1. Al$_5$PAs$_4$ (space group No. 166): WC calculated E$_{gap}$ 0.00 eV
2. NbRu (space group No. 221), with the lattice vectors of VRu: DFT-r2SCAN calculated E$_{gap}$ 0.00 eV
3. Fe$_2$YO (space group No. 74), ε_[010] = -1.5%, uniaxial: mBEEF calculated E$_{gap}$ 0.00 eV
4. In2Al4P3Sb3 (space group P3m1): HSE12 calculated E$_{gap}$ 0.50 eV
5. Mo3Se4Te2 (space group P3m1), at 4 GPa: DFT (LDA) calculated E$_{gap}$ 0.36 eV
6. Bi₄SeSTe₄ (space group C2/m), ordered, space group C2/m, 100% unlike pairs: HSE06+D3 calculated E$_{gap}$ 0.95 eV
7. Sn2TeO5 (space group P-421c): DFT-HSE06 calculated E$_{gap}$ 1.97 eV
8. InGa$_3$Al$_2$As$_2$Sb$_4$ (space group No. 1), P1-ordered, unlike-pair fraction 50%: DFT-HSE06 calculated E$_{gap}$ 0.99 eV
9. rutile magnesium fluoride, (001)-plane biaxial strain: -3%: GW (G0W0@PBE) calculated E$_{gap}$ 11.74 eV [observed: unstrained MgF2 (P42/mnm): band gap = 12.0 eV]
10. AgCu (space group No. 123), ε_[100] = -1%, uniaxial: BEEF-vdW calculated E$_{gap}$ 0.00 eV
11. Ruddlesden–Popper K$_2$SrTa$_2$O$_7$: DFT (LDA) calculated E$_{gap}$ 2.05 eV [observed: optical gap = 3.8 eV (roughly, at an unstated temperature, by diffuse reflectance, on a powder)]
12. Sn$_2$TeSe$_6$ (space group No. 162): evGW0@r²SCAN calculated E$_{gap}$ 0.83 eV
13. In$_3$Sb$_2$As (space group No. 139), ε_[110] = -0.8%, uniaxial: WC calculated E$_{gap}$ 0.00 eV
14. Ta3W2Mo4 (space group P-3m1): optB88-vdW calculated E$_{gap}$ 0.00 eV
15. Ni6CoSi7 (space group P4/mmm): DFT-r2SCAN calculated E$_{gap}$ 0.00 eV
16. SrInAlS$_4$ (space group No. 125): GW (G0W0@r²SCAN) calculated E$_{gap}$ 3.89 eV
17. Mg5PbSSe5 (space group R3), on the lattice of Mg5HgSSe5: B3LYP calculated E$_{gap}$ 2.77 eV
18. β-CuCNS (space group No. 186), ε_[1$\bar{1}$00] = -0.8%, uniaxial: r²SCAN0 calculated E$_{gap}$ 3.90 eV [observed: unstrained CuCNS (P63mc): band gap = 3.6 eV]
19. ZrNiGe$_4$ (space group No. 123): MS2 calculated E$_{gap}$ 0.00 eV
20. Sn$_5$STe$_4$ (space group No. 166): DFT-HSE06 calculated E$_{gap}$ 0.00 eV
21. K$_2$ZrTaO$_6$ (space group No. 225), (001)-plane biaxial strain: +1.5%: DFT-HSE06 calculated E$_{gap}$ 0.00 eV
22. dicalcium silicate (space group No. 11): DFT-PBEsol calculated E$_{gap}$ 4.67 eV
23. La$_3$YIn$_4$ (space group No. 123): DFT-HSE06 calculated E$_{gap}$ 0.00 eV
24. Ga2SeS (space group Cm): GW (G0W0@PBEsol) (remark: doubtful: the step to a band edge, which was taken from another method's bands, may not hold here) calculated E$_{gap}$ 2.06 eV